Calculated properties

Ag₄CuAl₅ [P4/mmm, no. 123]; r2SCAN; V/N 15.8 Å³ per atom
LiInSb [P-3m1, no. 164]; PBEsol+D3(BJ); V/N 25.9 Å³ per atom
marcasite-type RuSb₂; r2SCAN; V/N 21.5 Å³ per atom [experiment: volume 21.05 Å³/atom (diffraction)]
Ti3AlC [Pm-3m]; N12; V/N 14.1 Å³ per atom
WCo [Pmma, no. 51]; mBEEF; V/N 12.5 Å³ per atom
YAu [Cmcm, no. 63]; HSEsol; V/N 23.2 Å³ per atom [experiment: YAu (Pm-3m): volume 22.54 Å³/atom (diffraction)]
Nb4Co3Ir [I4/mmm], -3% uniaxial strain along [110]; HSE06; V/N 14.2 Å³ per atom
InAsO₄ [Cmmm, no. 65]; LDA; V/N 11.0 Å³ per atom
TaMo [Cmme, no. 67]; EAM (force field); V/N 16.7 Å³ per atom
CdYZn₄ [P6/mmm, no. 191]; AM05; V/N 17.8 Å³ per atom
TaRuP [F-43m]; r2SCAN; V/N 16.4 Å³ per atom
CdO [I4/m, no. 87], +2.4% [100] uniaxial strain; PET-OMAD-S (machine-learned potential); V/N 19.2 Å³ per atom [experiment: unstrained CdO (Fm-3m): volume 12.95 Å³/atom (diffraction)]
LaC₃O₆H₃ [R3m, no. 160]; vdW-DF-C09; V/N 10.4 Å³ per atom
K2LiGaF6 [Fm-3m]; PBEsol; V/N 12.5 Å³ per atom
Mn2OsSi [Pmmm], +1.2% biaxial strain in the (100) plane; MACE-MPA-0 (machine-learned potential); V/N 12.3 Å³ per atom
VF₃ [Pm-3m, no. 221]; r2SCAN; V/N 14.2 Å³ per atom [experiment: VF3 (R-3c): volume 12.95 Å³/atom (diffraction)]
YSn₃As₄ [Pm-3m, no. 221]; PET-OMAD-S (machine-learned potential); V/N 23.7 Å³ per atom
ZrSi₃C₄ [Amm2, no. 38]; GFN1-xTB (tight binding); V/N 12.5 Å³ per atom
Co2Ir [P-6m2]; PBEsol (remark: not the ground state); V/N 11.9 Å³ per atom
LuTaO₄ [P2/c, no. 13], +2.4% [010] uniaxial strain; r2SCAN; V/N 12.1 Å³ per atom [experiment: unstrained LuTaO4 (P2/c): volume 11.92 Å³/atom (diffraction)]
Y₃ScO [Pm-3m, no. 221]; PBEsol; V/N 22.1 Å³ per atom
Ni3CuSn2 [P6/mmm]; SevenNet-l3i5 (machine-learned potential); V/N 16.5 Å³ per atom
BaNi₂Sn₂O₇ [I4/mmm, no. 139]; rigid-ion Morse (force field) (remark: not the ground state); V/N 12.2 Å³ per atom
NbWSSe₃ [P3m1, no. 156]; r2SCAN+D3(BJ); V/N 20.6 Å³ per atom